tin monotelluride (Pnma, orthorhombic) by DFT-LDA → mean atomic volume 30.0 Å³ per atom [experiment: SnTe (Fm-3m): volume = 31.11 Å³/atom (diffraction)]
germanium oxide (I4/m, tetragonal) by SOGGA → mean atomic volume 11.4 Å³ per atom [experiment: GeO2 (P42/mnm): volume = 9.22 Å³/atom (diffraction)]